Computed values

crystal & symmetry & system & functional & remark & result & experiment \\
\hline
Nb$_2$OSe$_3$ & #156 & - & r2SCAN+D3(BJ) & - & volumetric mass density 6.328 g cm⁻³; average nearest-neighbour interatomic distance 2.432 Å; lattice parameter a 3.326 Å; unit-cell parameter c 12.02 Å; average distance from the O site to its 3 nearest neighbors 2.131 Å & - \\
β-TaNO & - & (010) biaxial strain, ε = -0.8% & GGA-PBEsol & without LO-TO splitting & maximum zone-center phonon frequency (no LO-TO splitting) 832 cm⁻¹ & unstrained TaNO (P21/c): highest zone-centre phonon = 835 cm⁻¹ (powder, Raman at ambient conditions) \\
Cd4MgS4Se & R3m & +2.4% biaxial strain in the (11-20) plane & r²SCAN & without LO-TO splitting & maximum zone-center phonon frequency (no LO-TO splitting) 353 cm⁻¹ & - \\
MgSnSe$_3$ & #148 & - & GGA-PBEsol & - & B$_0$ 59 GPa & - \\
YTiN & P4/nmm & - & rSCAN & doubtful: it includes the strain energy of another functional's geometry & formation energy -1.3 eV per atom & - \\
Zn$_2$CdHgS$_3$Se & #6 & (001) biaxial strain, ε = +2.4% & HSE & without LO-TO splitting & maximum zone-center phonon frequency (no LO-TO splitting) 298 cm⁻¹ & - \\
LaYAg$_2$ & #123 & - & PET-OMat-S (machine-learned potential) & without LO-TO splitting & maximum zone-center phonon frequency (no LO-TO splitting) 129 cm⁻¹ & - \\
Ni$_8$SnGe & #12 & - & BEEF-vdW & - & mean atomic volume 13 A^3/atom & - \\
NaAlSe$_2$O$_8$ & #12 & - & DD-r2SCANH & - & calculated smallest direct gap 7.932 eV & - \\
Ti$_3$In & #139 & - & SOGGA & doubtful & out-of-plane (c-axis) ρλ product 42.20 10⁻¹⁶ Ω m² & - \\
Hf$_2$Ti$_3$NbN$_6$ & #187 & - & r2SCAN+rVV10 & - & density of states within about 0.4 eV of the Fermi energy 0.325 states/eV per atom & - \\
CdHgZnTe$_3$ & #156 & - & r²SCAN & - & harmonic average of the effective mass of holes over crystal directions 0.123 mₑ & - \\
Ga$_4$PAs$_2$Sb & #38 & - & PET-OMAD-S (machine-learned potential) & - & Debye temperature from elastic constants 304.9 K & - \\
Li6SbAs & P4/mmm & 1 + 1 superlattice & GGA-PBEsol & - & electron effective mass 0.34 mₑ & - \\
Cs$_2$PbZn$_2$Se$_3$S & #8 & - & r²SCAN & without LO-TO splitting & maximum zone-center phonon frequency (no LO-TO splitting) 244 cm⁻¹ & - \\
La3As2S & Immm & - & vdW-DF3-opt1 & - & formation energy -1.9 eV per atom & - \\
Cu$_3$UO$_4$ & #139 & - & GGA-PBEsol & doubtful & density of states within about 0.2 eV of the Fermi energy 0.373 states/eV per atom; spin polarisation near the Fermi level 82.96 % & - \\
HfScB$_4$ & #191 & - & HSE & - & density of states within about 0.2 eV of the Fermi energy 0.180 states/eV per atom; Hill shear modulus 243.8 GPa; E$_{VRH}$ 539.2 GPa; elastic stiffness coefficient c$_{11}$ 599.2 GPa; elastic stiffness coefficient c$_{12}$ 46.71 GPa; elastic stiffness coefficient c$_{13}$ 81.33 GPa & - \\
AlB2-type ScB$_2$ & - & - & GGA-PBEsol & - & Debye temperature from elastic constants 1120 K & Debye temperature = 550 K (calorimetric, low temperature, acoustic modes only convention, low-temperature heat capacity) \\
Zr$_2$Nb$_2$CN & #156 & at the lattice parameters of Ta$_2$Nb$_2$CN & PET-MAD-S 1.6 (machine-learned potential) & without LO-TO splitting & maximum zone-center phonon frequency (no LO-TO splitting) 611 cm⁻¹ & - \\
AgAlS$_2$ & #115 & at 0.5 gigapascals & r²SCAN & - & mean atomic volume 21 A^3/atom & AgAlS2 (P3m1) at ambient pressure: volume = 18.14 Å³/atom (diffraction) \\
Rh$_2$ZnSi & #123 & - & r²SCAN & - & mean atomic volume 13 A^3/atom & - \\
Hf6NiSb2 & P-62m & on the lattice of Hf6NiGa2 & WC & - & density of states within about 0.2 eV of the Fermi energy 0.546 states/eV per atom & - \\
La$_2$TiInO$_6$ & #148 & - & HSE & without LO-TO splitting & maximum zone-center phonon frequency (no LO-TO splitting) 689 cm⁻¹ & - \\
Ti$_2$Rh & #227 & - & r²SCAN & - & density of states within about 0.2 eV of the Fermi energy 1.702 states/eV per atom & - \\
MgPt$_2$Ni & #65 & +6.75% shear deformation between [010] and [100] & r²SCAN & without LO-TO splitting & maximum zone-center phonon frequency (no LO-TO splitting) 355 cm⁻¹ & - \\
MoI$_6$ & #148 & at 8 gigapascals & rVV10 & - & density of states within about 0.2 eV of the Fermi energy 0.598 states/eV per atom & - \\
La3CoSn & Pm-3m & -0.8% biaxial strain in the (111) plane & r²SCAN & - & density of states within about 0.2 eV of the Fermi energy 0.667 states/eV per atom; strain energy 1.361 meV/atom; average of the two in-plane principal stresses (tension taken as positive) -0.922 GPa & - \\
W$_2$OF$_8$ & #12 & (001) biaxial strain, ε = +2.4% & rVV10 & without LO-TO splitting & maximum zone-center phonon frequency (no LO-TO splitting) 805 cm⁻¹ & - \\
MgBiO$_3$ & #148 & (10$\bar{1}$0) biaxial strain, ε = -1% & HISS & - & softest optical mode frequency at q = 0 (negative if unstable) 102.7 cm⁻¹ & - \\
In$_4$AlGaN$_6$ & #6 & uniaxial strain ε = +2% along [100] & PET-OMat-S (machine-learned potential) & - & mean atomic volume 14 A^3/atom & - \\
BaAg$_2$InSn & #119 & - & GGA-PBEsol & - & elastic stiffness coefficient c$_{33}$ 75.07 GPa; elastic stiffness coefficient c$_{44}$ 26.89 GPa; isotropically averaged Drude plasma energy 5.233 eV; Drude plasma frequency for light polarized in the basal plane 5.849 eV; c-axis Drude plasma frequency 3.705 eV; ρ$_{0λ}$ averaged over transport directions 13.39 10⁻¹⁶ Ω m² & - \\